optB88-vdW run on palladium(II) selenite (PdSeO3) (P21/m), sheet, 1L nanosheet finished: electron affinity = 4.3 eV
GFN1-xTB (tight binding) run on NbWSe4 (niobium tungsten selenide) (P-6m2), neutral vacant Nb site, 54-atom host supercell finished: DOS near EF (about ±0.4 eV) = 0.557 states/eV per atom
BLYP run on C15 TaV2 finished: DOS near EF (about ±0.4 eV) = 1.021 states/eV per atom
HSE06@PBE run on ordered In0.5Ga0.5P (11-20) surface (P3m1), 4.0-Å-thick slab finished: valence band maximum below the vacuum level = 6.1 eV
LDA run on CaAl2Si2 (calcium aluminum silicide) (P-3m1) (remark: doubtful: it includes the strain energy of another functional's geometry) finished: formation energy per atom = -0.3 eV atom⁻¹
PBEsol run on HfZr2N3 (hafnium zirconium nitride) (P-3m1), (10-10)-oriented surface, 5.5-Å-thick slab finished: work function Φ = 3.8 eV
HSE06@PBE run on CuPt-ordered Ga0.5Al0.5As (11-20) surface, 4.0-Å-thick slab finished: calculated direct band gap = 2.634 eV
MACE-MPA-0 (machine-learned potential) run on MnTaSe2Te2 (P-6m2), Ni substituting for Mn, 1 in 4 (remark: not the ground state; doubtful: it includes the strain energy of another functional's geometry) finished: ΔE_sub = 0.3 eV
PBEsol run on intermetallic AgIn (1 0 0) surface (C2/m), 11.9-Å-thick slab (remark: doubtful: the cells may differ in a second way, such as a distortion that only some of them made, so their differences needn't come from the stated change) finished: surface energy σ = 0.6 J m⁻²
PBE run on Ca2Mg3Si (R-3m), Al substituting for Si, 1 in 4 finished: ΔE_sub = 0.0 eV
LDA run on ordered Zr0.5Ti0.5Se2 (P2/m) finished: atomic volume = 22 Å³/atom [experiment: volume = 23.13 Å³/atom (diffraction)]
MACE-MPA-0 (machine-learned potential) run on intermetallic IrSn2 (Fm-3m), Al incorporated on the Sn sublattice, 1-in-16 replacement finished: ΔE_sub = -0.4 eV
HSE06 run on corundum-type In2O3 (R-3c) finished: calculated direct band gap = 2.735 eV [experiment: In2O3 (Ia-3): band gap = 2.7 eV]
r²SCAN+D3(BJ) run on alpha-magnesium dichloride finished: hole effective mass (harmonic mean over directions) = 1.271 m_0
PBE run on Ba2ZrSnO6 (Fm-3m), N substituting for O, 1 in 24 finished: ΔE_sub = 5.3 eV
PET-MAD-S 1.6 (machine-learned potential) run on TiNbAlC (titanium niobium aluminum carbide) (P-3m1), (11-20)-oriented surface, 4.6-Å-thick slab finished: surface energy σ = 2.7 J m⁻²
BLYP run on intermetallic LiRhAl2 (Fm-3m), Si incorporated on the Al sublattice, 1-in-16 replacement (remark: doubtful: it includes the strain energy of another functional's geometry) finished: ΔE_sub = 0.9 eV
PBEsol run on MoC (P63/mmc) finished: cell parameter a = 2.886 angstrom, unit-cell edge length c = 5.675 angstrom, ρ = 8.761 g/cm3, mean nearest-neighbour distance = 2.188 angstrom, shortest interatomic distance d_min = 2.188 angstrom [experiment: MoC (hexagonal): density = 9.06 g/cm³]
PBE run on intermetallic NiAgIn3 (P3m1) finished: DOS near EF (about ±0.2 eV) = 0.285 states/eV per atom, Hill-averaged shear modulus GH = 26.75 GPa, isotropic Young's modulus in the Voigt–Reuss–Hill (VRH) scheme = 70.70 GPa, single-crystal elastic constant C11 = 91.93 GPa, single-crystal elastic constant C12 = 55.87 GPa, single-crystal elastic constant C13 = 40.09 GPa
PBE+D3(BJ) run on ordered InSe0.5S0.5 (P-3m1) (remark: without LO-TO splitting) finished: highest Γ-point phonon frequency = 275 cm-1
PBE0@PBE run on ordered Mg0.5Zn0.5Se (10-10) surface (P63mc), 10.8-Å-thick slab finished: calculated direct band gap = 3.421 eV
PBE run on NbMoN2 (niobium molybdenum nitride) (P3m1), Se incorporated on the N sublattice (site 2 of 4), 6.25% Se doping finished: DOS near EF (about ±0.4 eV) = 0.355 states/eV per atom
PBEsol run on CoCrSi2 (cobalt chromium silicide) (P21), (0 0 1)-oriented surface, 4.5-Å-thick slab finished: DOS near EF (about ±0.2 eV) = 0.741 states/eV per atom, spin polarization near the Fermi level = -29.89 %, maximum site-projected spin moment = 2.318 μB
HSE06 run on zincblende Si0.5Ge0.5 (F-43m) finished: calculated direct band gap = 2.182 eV
LDA run on AlSb (F-43m) finished: atomic volume = 29 Å³/atom [experiment: volume = 28.86 Å³/atom (diffraction)]
PBE+D3(BJ) run on WNbS3Te (P3m1), Ta incorporated on the Nb sublattice, 1-in-4 replacement finished: cell parameter a = 3.229 angstrom, unit-cell edge length c = 12.76 angstrom, avg. dopant–NN distance (3 neighbors) = 2.406 angstrom, change in cell volume per atom = 0.059 %
r2SCAN run on intermetallic NbW3 (0 1 0) surface (Cmmm), 9.0-Å-thick slab finished: surface energy σ = 3.2 J m⁻²
PBEsol run on WSSe, N incorporated on the S sublattice in a sheet, 1-in-12 replacement finished: valence band maximum below the vacuum level = 5.3 eV
PBE run on Fe2P-type Pt2Ge (10-10) surface, 17.8-Å-thick slab finished: DOS near EF (about ±0.2 eV) = 0.277 states/eV per atom
LDA run on ZnCdRh4O8 (F-43m) finished: calculated energy band gap = 0.7 eV
SevenNet-l3i5 (machine-learned potential) run on PtNi2Si6 (platinum nickel silicide) (P-3m1), (11-20)-oriented surface, 3.9-Å-thick slab finished: surface energy σ = 1.2 J m⁻²
SevenNet-l3i5 (machine-learned potential) run on ordered Mg0.2Zn0.8O (Cm) finished: formation energy per atom = -1.7 eV atom⁻¹